DFT results

* orthorhombic ZnPd2Cr (Fmmm): DFT-PBEsol ρ 9.831 g/cm3, mean nearest-neighbour (NN) spacing 2.660 Å, a-axis lattice constant 5.601 Å, length of lattice vector b 5.617 Å, c-axis lattice parameter 7.092 Å, average distance from the Cr site to its 12 nearest neighbors 2.708 Å
* orthorhombic cobalt monoboride (Cmcm): DFT (LDA) enthalpy of formation -0.47 eV per atom
* orthorhombic Ir3Mn3Mo3Si2Ge (Imm2): AM05 (remark: doubtful: it includes the strain energy of another functional's geometry) enthalpy of formation -0.33 eV per atom
* monoclinic PbCa2SrTeSe3 (Pm): DFT-PBEsol calculated direct band gap 2.023 eV
* rhombohedral AlCdPSe (R3m): DFT-r2SCAN ρ 4.320 g/cm3, mean nearest-neighbour (NN) spacing 2.442 Å, a-axis lattice constant 4.021 Å, c-axis lattice parameter 20.54 Å, average distance from the Cd site to its 4 nearest neighbors 2.602 Å
* tetragonal Cu5TiSb (P4/mmm): DFT-PBEsol lowest zone-center optical phonon frequency (negative if imaginary) 77.86 cm^-1
* BaCaMg2 (P4/mmm): DFT-HSE06 compression modulus 19 GPa
* orthorhombic Ca2GeSi (Amm2): DFT-PBEsol enthalpy of formation -0.64 eV per atom
* HgZn3S3Te (R3m), -1.6% uniaxial strain along [1-100]: r2SCANh+SOC (remark: doubtful) calculated direct band gap 0.387 eV
* orthorhombic Ni2RuCa2 (Immm): DFT-HSE06 (remark: doubtful: it includes the strain energy of another functional's geometry) enthalpy of formation 0.04 eV per atom
* rhombohedral CuPdO2 (R-3m): DFT-r2SCAN density of states N(E) averaged over approximately E_F ± 0.2 eV 0.790 states/eV per atom, average Fermi velocity 2.979 10⁵ m/s
* monoclinic Au3Rb2KCs3Cl3 (Cm): MS-B86bl (remark: doubtful: it includes the strain energy of another functional's geometry) enthalpy of formation -1.05 eV per atom
* monoclinic aluminum orthoniobate (P2/c): MS0 enthalpy of formation -3.04 eV per atom
* rhombohedral BiSnSe3 (R-3): HSE06+D3(BJ) calculated band-gap energy 0.33 eV
* KYS2 (R-3m), +2% biaxial strain in the (11-20) plane: r2SCAN+D3(BJ)-ATM (remark: without LO-TO splitting) top zone-centre optical mode 272 cm^-1
* orthorhombic InTlS (Cmcm), biaxial ε_∥ = -1.6%, (001) plane: DFT-r2SCAN largest S–ligand distance in the first coordination shell 2.584 Å, lattice strain perpendicular to the (001) planes 0.151 %
* tetragonal barium tungsten oxide, C2/c starting geometry: DFT-HSE06 calculated band-gap energy 6.26 eV
* monoclinic Al4Zr3Hf (Cm): DFT-PBEsol density of states N(E) averaged over approximately E_F ± 0.2 eV 0.695 states/eV per atom, isotropic shear modulus μ (Hill approximation) 71.75 GPa, Young's modulus (Voigt–Reuss–Hill average) 178.6 GPa, Voigt-Reuss-Hill Poisson ratio ν_VRH 0.245, longitudinal wave velocity of the polycrystalline aggregate 5.894 km/s, transverse sound velocity v_t of the polycrystalline aggregate 3.427 km/s
* tetragonal CuFeC5N6O (I4mm), (001) plane strained biaxially by +2.4%, remaining dimensions unchanged: DFT-HSE06 (remark: without LO-TO splitting) top zone-centre optical mode 2299 cm^-1
* orthorhombic zirconium orthogermanate (Cmmm), biaxial ε_∥ = +3%, (001) plane: DFT-r2SCAN a-axis lattice constant 6.719 Å, length of lattice vector b 6.878 Å, c-axis lattice parameter 3.008 Å, ρ 5.443 g/cm3, mean nearest-neighbour (NN) spacing 1.967 Å, shortest Zr–neighbor distance in the first coordination shell 2.065 Å
* Ga4PAs3 (P-4m2), on the lattice of In4PAs3: DFT-r2SCAN calculated band-gap energy 0.00 eV [experiment: Ga4PAs3 (alloy, F-43m): band gap = 1.72 eV (film, photoluminescence)]
* stannite CdCu2SiTe4: DFT-r2SCAN lowest zone-center optical phonon frequency (negative if imaginary) 44.72 cm^-1
* Pt3Al (Pm-3m): vdW-DF2 enthalpy of formation -0.65 eV per atom [experiment: Pt3Al (P4/mbm): formation enthalpy = -280 kJ/mol (quoted from the de Boer 1988 and Pretorius 1991 compilations)]
* monoclinic Ag2Y2Se3S (Cm), external pressure of 2 GPa: TASK calculated direct band gap 2.726 eV